First-principles data

orthorhombic InAlPAs (No. 25), under 0.5 GPa pressure; PBE; mean atomic volume 24.6 Å³/atom
hexagonal Nb₂Co₃Ga (No. 194); PBE; mean atomic volume 13.4 Å³/atom
triclinic TiSi₂GeO₈ (No. 2); r2SCAN; mean atomic volume 8.8 Å³/atom
CsCl-type CaTl (No. 221); r2SCAN; mean atomic volume 28.7 Å³/atom; vs experimental value: volume 28.47 Å³/atom (diffraction)
hexagonal HfWN₂ (No. 174), (0001) plane strained biaxially by +2.4%; SevenNet-l3i5 (machine-learned potential); mean atomic volume 12.1 Å³/atom
trigonal Se (No. 152); AM05; mean atomic volume 25.8 Å³/atom; vs experimental value: volume 26.10 Å³/atom (diffraction)
orthorhombic FePb₂TaO₆ (No. 25); PET-OMat-S (machine-learned potential); mean atomic volume 13.4 Å³/atom
Ni2GeSi (P21/m); PET-OMat-S (machine-learned potential); mean atomic volume 12.9 Å³/atom
β-GaSe, under 1 GPa pressure; PBE+D3(BJ); mean atomic volume 23.8 Å³/atom; vs experimental value: GaSe (P63/mmc) at ambient pressure: volume 24.24 Å³/atom (diffraction)
trigonal ordered Hf₀.₅Zr₀.₅S₂ (No. 164), (0001) plane strained biaxially by -2.4%; PET-MAD-S 1.6+D3(BJ) (machine-learned potential); mean atomic volume 21.7 Å³/atom
monoclinic TiMoN₂O₂ (No. 12), (010) plane strained biaxially by +0.5%; PBE; mean atomic volume 12.9 Å³/atom
hexagonal Lu₂ScAlO₆ (No. 187); PBEsol; mean atomic volume 12.1 Å³/atom